Simulation summary

At the PBE level, InBTeF4(110) in F-43m (10.9 Å thin film) (remark: doubtful: the cells may differ in a second way, such as a distortion that only some of them made, so their differences needn't come from the stated change) shows a mean distance to the nearest neighbour of 1.769 Å, a distance between the film's outermost nuclei of 13.98 Å and a shortest distance between two atoms of 1.350 Å.
According to PBEsol, Ni on the Pt site (Ni_Pt) (next to 11 Pt and 1 Ti) in TiPt8 in I4/mmm (4.17% Ni substitution) has a density of states within about 0.4 eV of the Fermi level of 0.858 states/eV per atom.
At the PET-OMAD-S (machine-learned potential) level, a neutral missing Cu atom (V_Cu) (site 1 of 2) in Mg3CdCu8 in P-4m2 (24-atom host supercell, chemical potentials taken from the elemental phases) shows a formation energy of 1.09 eV.
According to HSE03, a neutral missing S atom (V_S) (site 3 of 3) in W4Se5S3 in Cm (simulation box of 24 atoms) has a calculated widest gap near the Fermi level of 0.777 eV and a calculated gap between filled and empty levels of 0.777 eV.
At the PBEsol level, Ni on the Ir site (Ni_Ir) in IrCo3Si4 in R3 (1 out of 4) shows a calculated gap between filled and empty levels of 0.000 eV.
At the HSE06 level, AlGaO3 in R3c shows a calculated smallest direct gap of 5.846 eV. Experimentally, AlGaO3 (alloy, R-3c) has a band gap of 6.45 eV (film, XPS energy-loss onset).
At the PET-OMat-S+D3(BJ) (machine-learned potential) level, GaAlAs2 in P3m1 shows a volume of 22.8 Å³ per atom.
According to PBEsol, NiP2SnSe6 in C2 (remark: doubtful: it includes the strain energy of another functional's geometry) has a formation energy of -0.13 eV per atom.
According to r²SCAN+SOC, VWN2(100) in Imm2 (5.6 Å thin film) has a work function of 4.57 eV.
According to PBEsol, Cl on the B site (Cl_B) in MgBC in P-6m2 (25% Cl substitution) (remark: doubtful: the average over energy may be far from the value at the Fermi level itself, and can even change the other way) has a density of states within about 0.4 eV of the Fermi level of 0.007 states/eV per atom.
At the PBEsol level, phenacite-type Ge3N4(0001) (4.6 Å thin film) shows a mean distance to the nearest neighbour of 1.804 Å, a distance between the film's outermost nuclei of 3.879 Å and a shortest distance between two atoms of 1.750 Å.
According to PBEsol, FeSi-type RhSn(001) (10.2 Å thin film) has a work function of 4.45 eV.
According to PBE, a (0001) thin film of MgTiO3 (around 9 angstroms thick, outermost titanium swapped out for tin) has an electron affinity of 3.63 eV.
According to optB88-vdW, N on the O site (N_O) (2-fold site) in tetragonal PbTiO3 in P4mm (1 out of 18) has a net spin moment of the cell of 1 μB and a largest spin moment on one atom of 0.574 μB.
At the r2SCAN level, Mg8SiGe3 in Pm-3m shows an electron effective mass of 0.24 electron masses.
At the PBE level, PdCdO3(010) in Cc (21.3 Å thin film) shows a work function of 6.14 eV.
At the PBEsol level, MgTa2O6(110) in Pmn2_1 (8.9 Å thin film) shows a calculated smallest direct gap of 3.040 eV. In the lab, MgTa2O6 (P42/mnm) shows an optical gap of 4.28 eV (at an unstated temperature, from the absorption edge in transmission, on a single crystal).
At the LDA level, Sr on the Ca site (Sr_Ca) in CaPtSi3 in I4mm (1 out of 5) (remark: doubtful: it includes the strain energy of another functional's geometry) shows a substitution energy of -0.10 eV.
At the HSE06@PBE level, a two-dimensional crystal of monoclinic InSe (4-layer-thick film) shows a calculated band gap of 1.83 eV. Experimentally, InSe (gamma, layered, R3m) has an optical gap of 1.9 eV (few layers, 2 layers, photoluminescence).
According to PBEsol+D3, a two-dimensional crystal of CuSnO2 in P4mm (1 ML) has a density of states within about 0.2 eV of the Fermi level of 0.259 states/eV per atom.
According to LDA, a neutral Li interstitial in In2NP in P3m1 (36-atom cell, from the pure elements) (remark: doubtful: it includes the strain energy of another functional's geometry) has a formation energy of -0.88 eV.
At the PBEsol level, tetragonal YOF(100) (9.5 Å thin film) shows an ionization energy of 4.95 eV.
At the LDA level, TaMn2Al(110) in Fm-3m (8.4 Å thin film) shows a magnetic moment of 0.63 μB per atom.
At the PBE level, P on the O site (P_O) (site 1 of 2) in PbAl2SnO6 in R3 (8.33% P substitution) shows a net spin moment of the cell of 1 μB and a largest spin moment on one atom of 0.287 μB.